crystal & symmetry & system & method & remark & formation energy [eV per atom] & experiment \\
\hline
SrHfZn4Sb4 & P2/m & - & MACE-MPA-0 (machine-learned potential) & doubtful: it relaxed to a cell whose proportions differ from the given one's by over 8% & -0.23 & - \\
FePbGeTaO6 & F-43m & - & DFT-PBE & - & -1.54 & - \\
CdHgIr2O6 & Amm2 & - & DFT-r2SCAN & doubtful: it includes the strain energy of another functional's geometry & -0.75 & - \\
MgZn3S3Se & Cm & - & PET-MAD-S 1.6 (machine-learned potential) & - & -1.12 & - \\
Mg2Bi3SbO12 & Cmm2 & - & DFT (LDA) & doubtful: it includes the strain energy of another functional's geometry & -1.76 & - \\
scrutinyite-type SnO2 & - & - & DFT-PBE & doubtful: it includes the strain energy of another functional's geometry & -1.45 & SnO2 (rutile, P42/mnm): formation enthalpy -138.8 kcal/mol, or -2.006 eV/atom \\
HfTe3 & P21/m & - & PET-OMat-S (machine-learned potential) & doubtful: it includes the strain energy of another functional's geometry & -0.62 & - \\
TiTaNbAl9 & Cm & - & DFT-PBEsol & - & -0.39 & - \\
ordered Sn0.5Si2.5C & Cm & - & DFT-r2SCAN & - & 0.25 & - \\
TaNbW6Si6Ge2 & Fmm2 & - & PET-MAD-S 1.6 (machine-learned potential) & - & 0.10 & - \\
AuCu3-type LaPb3 & - & - & PBE+D3(BJ) & - & -0.50 & formation enthalpy -229.3 kJ/mol (300 K, direct isoperibol calorimetry) \\
CsSrI2Cl & Pm & - & DFT-PBE & - & -1.97 & - \\
In3Se2S & Cm & - & PBE+D3 & doubtful: it includes the strain energy of another functional's geometry & -0.55 & - \\
NbWS3Se & P3m1 & - & PBE+D3(BJ) & - & -0.95 & - \\
Mn3Fe3SbP2 & P-6 & - & DFT (LDA) & doubtful: it includes the strain energy of another functional's geometry & -0.30 & - \\
In3Al2As4Sb & R3m & - & PBE+D3 & doubtful: it includes the strain energy of another functional's geometry & -0.27 & - \\
2D layered Cs3Sb2I9 & - & - & DFT-PBEsol & - & -1.28 & - \\
SnTe5 & - & atomically thin sheet & DFT-PBE & - & 0.08 & - \\
CoNi3B2 & Fmm2 & - & MACE-MPA-0 (machine-learned potential) & - & -0.27 & - \\
InScGaAlO6 & Cm & - & DFT-PBE & - & -2.48 & - \\
ordered Sn0.25Si0.75O2 & Immm & - & DFT-PBE & - & -2.22 & - \\
Zr2SnGeSi2N8 & Pm & - & MACE-MPA-0 (machine-learned potential) & - & -0.70 & - \\
Sb2SeSI2 & Pmn21 & - & SevenNet-0+D3(BJ) (machine-learned potential) & - & -0.50 & - \\
LiPd2Cu & Fm-3m & - & DFT-PBEsol & - & -0.25 & - \\